Calculated properties

compound, symmetry, functional, remark, result, experiment
ordered MgGeAs0.5P1.5, "C2, No. 5", hybrid DFT (HSE06), -, computed minimum direct band gap 2.00 eV, -
ZnSn(BO3)2, R-3, r2SCANh, -, computed minimum direct band gap 5.43 eV; computed E_gap with SO coupling 4.98 eV; density ρ 5.24 g cm⁻³; decomposition energy ΔEd (compound minus competing phases) 13 meV/atom, -
disilicon dinitride oxide (Si2ON2), "Cmc21, No. 36", hybrid DFT (HSE06), -, computed minimum direct band gap 6.57 eV, -
O8Te2Zr, "C2/c, No. 15", hybrid DFT (HSE06), -, computed minimum direct band gap 3.45 eV, -
Al4As4CdSe, "R3m, No. 160", DFT (r2SCAN), -, computed minimum direct band gap 2.07 eV, -
Bi3LuO6, "R-3, No. 148", hybrid DFT (HSE06), -, computed minimum direct band gap 3.94 eV; computed E_gap with SO coupling 3.41 eV, -
AsBiGa2, "I-42d, No. 122", HSE06+D3, -, computed minimum direct band gap 0.15 eV; computed E_gap with SO coupling 0.00 eV; density ρ 6.81 g cm⁻³, -
Lu2O6U, "Immm, No. 71", hybrid DFT (HSE06), -, computed minimum direct band gap 2.92 eV, -
GaO3Sc, "C2/m, No. 12", hybrid DFT (HSE06), -, computed minimum direct band gap 5.33 eV; computed E_gap with SO coupling 5.33 eV, -
AgCdGaTe3, C2221, hybrid DFT (HSE06), -, computed minimum direct band gap 1.29 eV, -
B3 magnesium sulfide, -, r2SCAN+rVV10, -, computed minimum direct band gap 4.11 eV, -
magnesium thioaluminate (MgAl2S4), "Fd-3m, No. 227", hybrid DFT (HSE06), -, computed minimum direct band gap 3.54 eV, "MgAl2S4 (Pnma): band gap = 4.14 eV (single crystal, 300 K, optical energy gap)"
NdCdAsO, P4/nmm, hybrid DFT (HSE06), 4f levels left out, computed minimum direct band gap 1.75 eV, -
SnGe4Te4Se, R3m, HSE06+D3, -, computed minimum direct band gap 0.77 eV; density ρ 6.32 g cm⁻³; decomposition energy ΔEd (compound minus competing phases) 13 meV/atom, -
TiGeO4, Cmmm, hybrid DFT (HSE06), -, computed minimum direct band gap 2.91 eV, -
CaCo2O4, "Pnma, No. 62", hybrid DFT (HSE06), -, computed minimum direct band gap 3.56 eV, -